## rhombohedral ordered Mg0.5Zn0.5GeO3 (space group R3)
SevenNet-0 (machine-learned potential) results
second-order elastic constant C44: 43.11 GPa
Poisson's ratio (Hill): 0.323
longitudinal sound speed in the polycrystalline material: 6.843 km/s
vt (polycrystal): 3.501 km/s
θD^el: 538.0 K

## Sn3CSi12 (space group P3m1)
MACE-MPA-0 (machine-learned potential) results
second-order elastic constant C44: 29.78 GPa
highest Γ-point phonon frequency of the simulation cell: 496.7 cm-1
mixing energy relative to SnSi3 and CSi3 in the P3m1 structure: 7.446 meV per atom

## tetragonal ZrMoTe8 (space group P422)
PET-OMat-S (machine-learned potential) results
second-order elastic constant C44: 11.80 GPa
Poisson's ratio (Hill): 0.209
longitudinal sound speed in the polycrystalline material: 2.806 km/s
vt (polycrystal): 1.702 km/s
θD^el: 179.2 K

## trigonal GaAl2P3 (space group P3m1)
GFN1-xTB (tight binding) results
second-order elastic constant C44: 31.59 GPa

## Li3SbSe3 (space group R-3)
PET-OMat-S (machine-learned potential) results
second-order elastic constant C44: 20.75 GPa
highest Γ-point phonon frequency of the simulation cell: 330.1 cm-1
Poisson's ratio (Hill): 0.210
longitudinal sound speed in the polycrystalline material: 3.488 km/s
vt (polycrystal): 2.114 km/s
θD^el: 243.1 K

## tetragonal Ta2NbC2Si (space group I4mm)
PET-OMat-S (machine-learned potential) results
second-order elastic constant C44: 52.18 GPa
Poisson's ratio (Hill): 0.312
longitudinal sound speed in the polycrystalline material: 5.575 km/s
vt (polycrystal): 2.916 km/s
θD^el: 401.3 K

## hexagonal CoCu (space group P6_3/mmc)
MEAM (force field) results
second-order elastic constant C44: 51.15 GPa

## rhombohedral Bi2Te3 (space group R-3m)
PET-MAD-S 1.6+D3(BJ) (machine-learned potential) results
second-order elastic constant C44: 18.88 GPa
Poisson's ratio (Hill): 0.265
experiment: C44 = 27.38 GPa (single crystal, 300 K)

## trigonal InGa2As2Sb (space group P3m1)
PBE results
second-order elastic constant C44: 24.64 GPa
Poisson's ratio (Hill): 0.255
empirically estimated Vickers hardness: 4.255 GPa
longitudinal sound speed in the polycrystalline material: 4.051 km/s
vt (polycrystal): 2.323 km/s
θD^el: 253.4 K

## RhCuAl4 (space group I422)
PET-OMAD-S (machine-learned potential) results
second-order elastic constant C44: 22.97 GPa
Poisson's ratio (Hill): 0.431

## tetragonal ordered Na0.5Li0.5I3O8 (space group P-4)
SevenNet-0 (machine-learned potential) results
second-order elastic constant C44: 5.35 GPa
highest Γ-point phonon frequency of the simulation cell: 776.4 cm-1
Poisson's ratio (Hill): 0.351

## hexagonal TaMoC2 (space group P-6m2)
MACE-MPA-0 (machine-learned potential) results
second-order elastic constant C44: 65.81 GPa
Poisson's ratio (Hill): 0.358
longitudinal sound speed in the polycrystalline material: 6.700 km/s
vt (polycrystal): 3.147 km/s
θD^el: 474.9 K

## Hg2SSe (space group P3m1)
PBEsol results
remark: doubtful
second-order elastic constant C44: 12.10 GPa
Poisson's ratio (Hill): 0.382
longitudinal sound speed in the polycrystalline material: 3.067 km/s
vt (polycrystal): 1.342 km/s
θD^el: 149.9 K

## rhombohedral Co2Ni3Cu2 (space group R3m)
PET-OMat-S (machine-learned potential) results
second-order elastic constant C44: 65.12 GPa

## trigonal Al3As2Sb (space group P3m1)
MACE-MPA-0 (machine-learned potential) results
second-order elastic constant C44: 27.01 GPa
Poisson's ratio (Hill): 0.309
empirically estimated Vickers hardness: 4.568 GPa

## AgInTe2 (space group I-42d)
r²SCAN results
second-order elastic constant C44: 20.17 GPa
Poisson's ratio (Hill): 0.345
longitudinal sound speed in the polycrystalline material: 3.222 km/s
vt (polycrystal): 1.568 km/s
θD^el: 161.8 K
experiment: longitudinal speed of sound = 3.125 km/s (polycrystal, 295 K, ultrasonic pulse-echo), transverse speed of sound = 1.516 km/s (diamond-like, ceramic, ultrasonic resonance interference), Debye temperature = 156 K (calorimetric, low-temperature heat capacity)

## tetragonal TlGaTe2 (space group I4/mcm)
PET-MAD-S 1.6 (machine-learned potential) results
second-order elastic constant C44: 11.61 GPa
Poisson's ratio (Hill): 0.277
longitudinal sound speed in the polycrystalline material: 2.405 km/s
vt (polycrystal): 1.337 km/s
θD^el: 140.0 K
experiment: Debye temperature = 155 K (TlSe type)

## rhombohedral PbSnSSe (space group R3m)
PET-OMat-S (machine-learned potential) results
second-order elastic constant C44: 12.24 GPa
Poisson's ratio (Hill): 0.333
longitudinal sound speed in the polycrystalline material: 2.898 km/s
vt (polycrystal): 1.451 km/s
θD^el: 160.5 K

## Pt2Ni2GeSi (space group P3m1)
SevenNet-l3i5 (machine-learned potential) results
second-order elastic constant C44: 35.64 GPa

## trigonal ordered Sn0.25Si0.75 (space group P3m1)
r²SCAN results
second-order elastic constant C44: 40.85 GPa
Poisson's ratio (Hill): 0.222
longitudinal sound speed in the polycrystalline material: 6.383 km/s
vt (polycrystal): 3.814 km/s
θD^el: 438.7 K

## tetragonal Fe2CoPd (space group P4/mmm)
EAM (force field) results
second-order elastic constant C44: 98.48 GPa

## YbTlSSe (space group R3m)
PET-OMat-S (machine-learned potential) results
remark: doubtful: it relaxed to a cell whose proportions differ from the given one's by over 8%
second-order elastic constant C44: 22.95 GPa
Poisson's ratio (Hill): 0.250
longitudinal sound speed in the polycrystalline material: 3.157 km/s
vt (polycrystal): 1.822 km/s
θD^el: 200.2 K

## wurtzite GaAs
PET-MAD-S 1.6 (machine-learned potential) results
second-order elastic constant C44: 33.18 GPa

## tetragonal Nb2WMo2 (space group I4/mmm)
MACE-MPA-0 (machine-learned potential) results
second-order elastic constant C44: 54.61 GPa
Poisson's ratio (Hill): 0.357
longitudinal sound speed in the polycrystalline material: 5.892 km/s
vt (polycrystal): 2.779 km/s
θD^el: 364.2 K